SiP (silicon phosphide), freestanding sheet, bilayer, 180° twist, P above a hollow site
functional: rVV10
bilayer binding energy: 0.359 J/m2

InGaP2 in P3m1, 2 + 2 superlattice
functional: DFT (PBEsol)
GH: 39.02 GPa
Young's modulus (Voigt–Reuss–Hill average): 99.39 GPa
νH: 0.274
hardness (Vickers, empirical estimate): 5.892 GPa
isotropic aggregate VP: 5.269 km s⁻¹
polycrystalline transverse sound velocity: 2.942 km s⁻¹

hexagonal ScIr₃B₂ (scandium iridium boride) in No. 191
functional: PET-OMat-S (machine-learned potential)
volume: 13.1 Å³/atom

orthorhombic AgAu intermetallic in No. 51, SL with (m, n) = (3, 3)
functional: r2SCAN meta-GGA
ρ: 14.50 g/cm³
nearest-neighbor distance averaged over all atoms: 2.870 Å
cell length a: 4.774 Å
unit cell dimension b: 8.805 Å
c-axis lattice parameter: 4.984 Å
mean separation ⟨d⟩ between silver and its 12 closest neighbors: 2.908 Å

trigonal HfVTe₄ (hafnium vanadium telluride) in No. 164, SL with (m, n) = (2, 2)
functional: PBEsol+DMFT
highest long-lived on-site d-electron moment in the paramagnetic (PM) phase: 1.669 Bohr magnetons
largest instantaneous d-electron local moment: 2.366 Bohr magnetons
QP mass enhancement: 2.621

TiNbPt2Si2 in P21/c, 2 + 2 superlattice
functional: r2SCAN meta-GGA
mean separation ⟨d⟩ between titanium and its 15 closest neighbors: 2.956 Å
mean separation ⟨d⟩ between niobium and its 15 closest neighbors: 2.970 Å

Fe4InGa in P-3m1, 1 + 1 superlattice
functional: r2SCAN meta-GGA
magnetic moment per atom: 1.69 μB/atom

tetragonal MoWIrCo intermetallic in No. 123, SL with (m, n) = (2, 2)
functional: DFT (PBEsol)
density of electronic states g(E) within roughly 0.4 eV on either side of the Fermi level: 0.656 states/eV per atom

tetragonal AgGaSeS in No. 115, SL with (m, n) = (2, 2)
functional: SevenNet-0+D3(BJ) (machine-learned potential)
bulk modulus B0: 60 GPa

tetragonal CdSiN₂ in No. 122
functional: DFT-LDA
hole conductivity effective mass (directional harmonic mean): 0.996 mₑ

trigonal Ti₆O (titanium oxide) in No. 162
functional: DFT (PBEsol)
ΔHf: -0.87 eV per atom

Pb2Bi2S5, sheet, two layers, turned 180°, S over a deeper S
functional: HSE06 hybrid DFT
remark: doubtful: the run may have ended in a false, metastable or unconverged electronic or spin state
IP: 6.50 eV

HfTiBr3Cl3 in P-31m, 2 + 2 superlattice
functional: r2SCAN+D3(BJ)
remark: doubtful: the k-mesh, or the interpolation on it, may be too coarse
magnetic moment per atom: 0.12 μB/atom

KCuC2 in P42/mmc
functional: MS-PBEl
ΔHf: 0.26 eV per atom

orthorhombic Co₂AlGaGe₂ (cobalt aluminum gallium germanide) in No. 26, SL with (m, n) = (1, 1)
functional: r2SCAN meta-GGA
volume: 14.2 Å³/atom

Heusler MnCo₂Ge
functional: PBEsol+SOC
density of electronic states g(E) within roughly 0.4 eV on either side of the Fermi level: 0.409 states/eV per atom
largest atomic spin magnetic moment: 2.993 Bohr magnetons
largest absolute orbital contribution to an atom's magnetic moment: 0.028 Bohr magnetons
experiment: ordered moment = 3.25 μB (for Mn, XMCD)